| Crystal | Space group | Case | experimental value | Theory | Remark | Result |
|---|---|---|---|---|---|---|
| ordered W0.5Mo0.5Se1.5Te0.5 | P3m1 | Br substituting for Te, site fraction 1/4 | - | rev-vdW-DF2 | - | lattice constant a 3.337 Å; lattice constant c 13.36 Å; mean distance from the doped site to its 3 nearest neighbours 2.639 Å; change in volume per atom -0.934 % |
| PdPtSi2 | P2_1/m | (001) face, film 12.1 angstroms in thickness | - | GGA-PBE | - | mean distance to the nearest neighbour 2.440 Å; distance between the film's outermost nuclei 11.02 Å; shortest distance between two atoms 2.408 Å |
| Fe2MnNi9 | P-3m1 | (0001) face, film 18.2 angstroms in thickness | - | MACE-MPA-0 (machine-learned potential) | - | surface energy 2.5 J/m2 |
| SnTe4Zr | P2/m | - | - | PBE+D3(BJ) | - | energy of formation -0.5 eV/atom |
| BiSbSeTe2 | P2_1/m | - | - | PBE+D3(BJ) | - | volume 31 Å³/atom |
| AlSn3Zr5 | P6_3/mcm | - | volume = 21.16 Å³/atom (diffraction) | PET-MAD-S 1.6 (machine-learned potential) | - | volume 22 Å³/atom |
| CaF2 | I4/mmm | neutral Cu in an interstitial position, (001) biaxial strain ε = +1%, 24-atom cell, Ca-rich limit | - | PBE+D4 | doubtful: it includes the strain energy of another functional's geometry | defect formation energy 5.4 eV |
| YbBiSb | Amm2 | - | - | GGA-PBE | - | volume 29 Å³/atom |
| ordered Sn0.2Ge0.1Si0.7 | Imm2 | neutral Si-site vacancy (site 4 of 7), 30-atom supercell | - | r²SCAN | - | mean outward shift of the defect site's first shell of neighbours -0.601 Å; largest shift of a host atom 2.339 Å |
| PbO-type FeTe | - | neutral interstitial Fe, in the tellurium-rich limit, using a cell of 32 atoms | - | rVV10 | - | defect formation energy 0.5 eV |
| Mo2S6W | Cm | freestanding sheet, 1 layer thick | - | PBE+D3(BJ) | - | ionization energy 5.8 eV |
| Cu2SeTe | Pmm2 | sheet, 2 layers | - | LDA | - | density of states within about 0.2 eV of the Fermi level 0.404 states/eV per atom |